Computed values

Li2ZnGeSe4 (Pc), S substituting for Se (site 3 of 4), 1 in 16; HSE; calculated widest gap near the Fermi level: 2.932 eV; calculated gap between filled and empty levels: 2.932 eV; vs experiment: undoped Li2ZnGeSe4 (monoclinic, Pc): band gap = 2.5 eV (approximate value)
Ag2ZnSiS4 (Pc, #7), cadmium substituting for zinc (CdZn), 1 in every 4 substituted; HSE; calculated widest gap near the Fermi level: 2.817 eV; calculated gap between filled and empty levels: 2.817 eV; vs experiment: undoped Ag2ZnSiS4 (Pc): optical gap = 3.28 eV (at an unstated temperature, by diffuse reflectance spectroscopy)
α-disodium dichromate, sulfur substituting for oxygen (SO) (site 1 of 7), 1 in every 28 substituted; HSE; calculated widest gap near the Fermi level: 3.091 eV; calculated gap between filled and empty levels: 3.091 eV
CdAl2Te4 (P-42m, #111), neutral aluminum monovacancy (VAl), 28 atoms per supercell; HSE; calculated widest gap near the Fermi level: 1.103 eV; calculated gap between filled and empty levels: 0.000 eV
RbCuMnTe2 (Imm2, #44); GGA-PBEsol (remark: doubtful: it relaxed to a cell whose proportions differ from the given one's by over 8%); calculated widest gap near the Fermi level: 0.880 eV; calculated gap between filled and empty levels: 0.880 eV
K2FeCuC6N6 (P-1, #2), neutral nitrogen monovacancy (VN) (site 3 of 3), 32 atoms per supercell; HSE (remark: doubtful); calculated widest gap near the Fermi level: 1.320 eV
Zn4S3Te (Amm2, #38), neutral zinc self-interstitial (Zn_i), 32 atoms per supercell; HSE; calculated widest gap near the Fermi level: 1.298 eV; calculated gap between filled and empty levels: 1.298 eV
SrPb2Te3 (P-3m1, #164), neutral strontium-on-lead antisite (SrPb), 24 atoms per supercell; LDA; calculated widest gap near the Fermi level: 1.335 eV; calculated gap between filled and empty levels: 1.335 eV
Cd4S3Te (R3m), As substituting for S (site 2 of 3), 1 in 12; r²SCAN (remark: doubtful: the moment doesn't fit the electron count, so bands are partly filled on this k-mesh); calculated widest gap near the Fermi level: 0.542 eV; calculated gap between filled and empty levels: 0.000 eV
alpha-K3NiO2, neutral potassium monovacancy (VK) (4-fold site), 24 atoms per supercell; r²SCAN+rVV10; calculated widest gap near the Fermi level: 0.744 eV; calculated gap between filled and empty levels: 0.000 eV
Cd5ZnS2Se4 (Cm, #8), neutral cadmium monovacancy (VCd) (site 3 of 5), 36 atoms per supercell; PBEsol+D3(BJ)+U; calculated widest gap near the Fermi level: 0.922 eV; calculated gap between filled and empty levels: 0.000 eV
Mn3WO6 (R-3, #148), neutral oxygen self-interstitial (O_i), 40 atoms per supercell; HSE (remark: not the ground state); calculated widest gap near the Fermi level: 2.393 eV; calculated gap between filled and empty levels: 2.393 eV; net spin moment of the cell: 58 μB; largest spin moment on one atom: 4.394 μB